First-principles data

Al<sub>3</sub>Ti<sub>4</sub>N<sub>7</sub> (P3m1) / DFT (r2SCAN) / atomic volume: 10.0 A^3/atom
Heusler LaAu<sub>2</sub>In (Fm-3m) / DFT (r2SCAN) / atomic volume: 23.3 A^3/atom
RbAuH<sub>3</sub> (I4/mmm) / r²SCAN+rVV10 / atomic volume: 15.5 A^3/atom
MgInAlS4 (Imma) / vdW-DF3-opt2 / atomic volume: 20.4 A^3/atom
HfRu<sub>3</sub>C (Pm-3m) / DFT (r2SCAN) / atomic volume: 13.4 A^3/atom
SmHfZr4GeNbO16 (P2221) / DFT (r2SCAN) / atomic volume: 11.5 A^3/atom
Pb2GeTa4O13 (P21) / DFT (r2SCAN) / atomic volume: 14.8 A^3/atom
Cs<sub>3</sub>Pt<sub>3</sub>In<sub>5</sub> (P-6m2) / DFT (r2SCAN) / atomic volume: 44.8 A^3/atom
GaBO<sub>3</sub> (P2<sub>1</sub>) / HSEsol / atomic volume: 10.1 A^3/atom [measured: GaBO3 (R-3c): volume = 8.53 Å³/atom (100 K, diffraction)]
VW (Pm-3m) / DFT (r2SCAN) / atomic volume: 14.4 A^3/atom
AlSiS (R-3m) / r²SCAN+rVV10 / atomic volume: 21.4 A^3/atom
MgZn<sub>3</sub>Be<sub>4</sub>Te<sub>8</sub> (P-4) / hybrid DFT (HSE06) / atomic volume: 26.0 A^3/atom
La3MgBi5 (P63/mcm) / DFT (r2SCAN) / atomic volume: 30.8 A^3/atom
PtSnO<sub>4</sub> (Pnma) / DFT (r2SCAN) / atomic volume: 12.8 A^3/atom
Sc<sub>3</sub>FeCo<sub>8</sub>Al<sub>4</sub> (I4/mmm) / DFT-PBEsol / atomic volume: 12.4 A^3/atom
ZnSnP<sub>2</sub> (Pna2<sub>1</sub>) / hybrid DFT (HSE06) / atomic volume: 22.8 A^3/atom
Lu<sub>2</sub>PdC<sub>3</sub> (P4/nmm) / DFT (r2SCAN) / atomic volume: 14.5 A^3/atom
CdV4O11 (C2/m) / DFT (r2SCAN) / atomic volume: 11.5 A^3/atom
Tl<sub>2</sub>GeTe<sub>3</sub> (Pnma) / HSEsol / atomic volume: 31.5 A^3/atom
ScHf<sub>3</sub>Os<sub>4</sub> (Im-3m) / DFT (r2SCAN) / atomic volume: 16.9 A^3/atom
V<sub>3</sub>MoC<sub>4</sub> (P6<sub>3</sub>/mmc) / DFT (r2SCAN) / atomic volume: 9.4 A^3/atom
(OF<sub>2</sub>)(SF<sub>6</sub>) (Cm) / r²SCAN+rVV10 / atomic volume: 13.2 A^3/atom
Cs<sub>2</sub>CoTeO<sub>6</sub> (P-3m1) / r²SCAN+U / atomic volume: 18.4 A^3/atom
Ti<sub>8</sub>C<sub>3</sub>N<sub>2</sub> (C2/m) / DFT (r2SCAN) / atomic volume: 12.0 A^3/atom